{"compound": "tetragonal SnPb3Te4", "space_group": "P4/mmm, tetragonal", "system": "-1.2% (001) biaxial strain", "method": "DFT (PBE)", "lattice constant a [Å]": 4.559, "lattice constant c [Å]": 13.10, "density [g/cm³]": 7.629, "mean distance to the nearest neighbour [Å]": 3.224, "shortest distance from Sn to its first shell of neighbours [Å]": 3.223, "longest distance from Sn to its first shell of neighbours [Å]": 3.228}
{"compound": "Lu6ZnSnC2", "space_group": "P4/mmm", "method": "revPBE", "density of states within about 0.2 eV of the Fermi level [states/eV per atom]": 0.360}
{"compound": "NaNb4O5F", "space_group": "P4/mmm", "system": "+1% biaxial strain in the (001) plane", "method": "SCAN", "density of states within about 0.4 eV of the Fermi level [states/eV per atom]": 0.199}
{"compound": "tetragonal ZnSnPF", "space_group": "P4/mmm, tetragonal", "method": "DFT (PBE)", "volume [Å³ per atom]": 20}
{"compound": "hexagonal VScSe2Te2", "space_group": "P-6m2, hexagonal", "method": "PBE+D3(BJ)", "energy of formation [eV per atom]": -0.7}
{"compound": "trigonal TiGeSi2O8", "space_group": "P3m1, trigonal", "system": "under 15 GPa", "method": "DFT-LDA", "hole mass (harmonic mean over directions) [m_e]": 1.691}
{"compound": "orthorhombic MoZr2HfSi4", "space_group": "Pmmm, orthorhombic", "method": "r2SCAN meta-GGA", "density of states within about 0.2 eV of the Fermi level [states/eV per atom]": 0.495}
{"compound": "monoclinic ZnCdMgO3", "space_group": "Cm, monoclinic", "system": "+2% axial strain in the [001] direction", "method": "DFT (PBEsol)", "longest distance from O to its first shell of neighbours [Å]": 2.203, "mean transverse strain [%]": -0.867}
{"compound": "In5AlP6", "space_group": "P-4m2", "system": "at 1.5 GPa", "method": "PET-OMAD-S (machine-learned potential)", "volume [Å³ per atom]": 24}
{"compound": "trigonal CrLi2O2", "space_group": "P-3m1, trigonal", "method": "DFT (PBEsol)", "density [g/cm³]": 3.652, "mean distance to the nearest neighbour [Å]": 1.985, "lattice constant a [Å]": 3.153, "lattice constant c [Å]": 5.170, "mean distance from the Cr site to its 6 nearest neighbours [Å]": 2.202}
{"compound": "rhombohedral CdGeTi2O6", "space_group": "R3, rhombohedral", "system": "using the MgGeTi2O6 cell parameters", "method": "SevenNet-l3i5 (machine-learned potential)", "remark": "without LO-TO splitting", "top optical phonon [cm⁻¹]": 653}
{"compound": "orthorhombic Sn8AuPd", "space_group": "C222, orthorhombic", "method": "SevenNet-0 (machine-learned potential)", "bulk modulus [GPa]": 49}
{"compound": "hexagonal GeSi2C3", "space_group": "P63mc, hexagonal", "system": "-2.4% (11-20) biaxial strain", "method": "GLLB-SC", "hole mass (harmonic mean over directions) [m_e]": 0.508}
{"compound": "orthorhombic MoTiGe2Si2", "space_group": "F222, orthorhombic", "method": "r2SCAN meta-GGA", "energy of formation [eV per atom]": -0.3}
{"compound": "Cr2I2ClBr3", "system": "sheet, +1% biaxial strain in its plane", "method": "HSE06 hybrid DFT", "largest spin moment on one atom [μB]": 3.109}
{"compound": "orthorhombic ordered TaZr0.5Ti0.5O4", "space_group": "Pmm2, orthorhombic", "method": "SCAN", "largest spin moment on one atom [μB]": 0.819}
{"compound": "orthorhombic calcium titanium oxide", "system": "+1% (001) biaxial strain", "method": "r2SCAN meta-GGA", "volume [Å³ per atom]": 11, "experimental value": "unstrained CaTiO3 (Pnma): volume = 11.18 Å³/atom (diffraction)"}
{"compound": "Sr4In2PN", "space_group": "Amm2", "system": "-2% uniaxial strain along [100]", "method": "DFT (PBE)", "energy relative to the unstrained cell [meV/atom]": 2.093, "uniaxial stress, positive in tension [GPa]": -1.059}
{"compound": "tetragonal Cu2FeWSb2", "space_group": "P4mm, tetragonal", "system": "+4.5% strain along [110], no Poisson relaxation", "method": "DFT (PBE)", "largest spin moment on one atom [μB]": 2.175}
{"compound": "monoclinic ordered Sc0.375In0.25Al0.375N", "space_group": "Cm, monoclinic", "system": "+2.25% biaxial strain parallel to (010), zero out-of-plane strain", "method": "PET-OMat-S (machine-learned potential)", "energy relative to the unstrained cell [meV/atom]": 13.49, "mean in-plane stress, positive in tension [GPa]": 8.114}
{"compound": "monoclinic ordered Cd0.6Zn0.4S0.6Se0.4", "space_group": "Cm, monoclinic", "system": "+2.25% axial strain in the [001] direction", "method": "DFT (PBEsol)", "hole mass (harmonic mean over directions) [m_e]": 0.246, "energy relative to the unstrained cell [meV/atom]": 2.861, "uniaxial stress, positive in tension [GPa]": 1.868}
{"compound": "orthorhombic ordered In0.75Ga0.25P0.75As0.25", "space_group": "Pmm2, orthorhombic", "system": "using the In3GaP3Sb cell parameters", "method": "DFT (PBEsol)", "mean distance to the nearest neighbour [Å]": 2.517, "mean distance from the As site to its 4 nearest neighbours [Å]": 2.643}
{"compound": "orthorhombic ordered InP0.25As0.5Sb0.25", "space_group": "Pmm2, orthorhombic", "method": "r2SCAN+rVV10", "remark": "doubtful: so small a gap may close between the k-points", "theoretical band gap [eV]": 0.1}
{"compound": "TiWO5", "space_group": "I4mm", "system": "at 10 GPa", "method": "CHGNet 0.3.0 (machine-learned potential)", "remark": "doubtful: it relaxed to a cell whose proportions differ from the given one's by over 8%", "volume [Å³ per atom]": 16}
{"compound": "trigonal TaWSe3Te", "space_group": "P3m1, trigonal", "system": "-2.4% strain along [11-20], no Poisson relaxation", "method": "TPSS", "density of states within about 0.2 eV of the Fermi level [states/eV per atom]": 0.727}
{"compound": "tetragonal ordered Si0.5Ge0.5", "space_group": "I-4m2, tetragonal", "method": "optB86b-vdW", "remark": "doubtful: it includes the strain energy of another functional's geometry", "energy of formation [eV per atom]": 0.3}
{"compound": "trigonal ordered WS0.75Se1.25", "space_group": "P3m1, trigonal", "system": "10% unlike-species pairs, P3m1 ordering", "method": "GFN1-xTB (tight binding)", "energy relative to the P3m1 order with 30% unlike pairs [meV/atom]": -1.295}
{"compound": "orthorhombic WHfO5", "space_group": "Pmm2, orthorhombic", "system": "+2% (001) biaxial strain", "method": "r2SCAN meta-GGA", "mean electron mass [electron masses]": 0.76}
{"compound": "hexagonal NbVS4", "space_group": "P-6m2, hexagonal", "method": "rVV10", "density [g/cm³]": 3.950, "mean distance to the nearest neighbour [Å]": 2.448, "lattice constant a [Å]": 3.300, "lattice constant c [Å]": 12.13, "mean distance from the V site to its 6 nearest neighbours [Å]": 2.409}
{"compound": "monoclinic iron sulfarsenide (FeAsS)", "space_group": "P21/c, monoclinic", "method": "HSEsol", "remark": "doubtful: the k-points may have missed a band edge, or a crossing of bands", "theoretical band gap [eV]": 1.4, "experimental value": "band gap = 0.78 eV"}
{"compound": "hexagonal silver(I) carbonate (Ag2CO3)", "space_group": "P63/mmc, hexagonal", "system": "using the Na2CO3 cell parameters", "method": "mBJ", "theoretical band gap [eV]": 2.2, "experimental value": "unstrained Ag2CO3 (monoclinic, P21/m): band gap = 2.5 eV"}
{"compound": "trigonal AlScYN3", "space_group": "P3m1, trigonal", "method": "r2SCAN meta-GGA", "volume [Å³ per atom]": 11}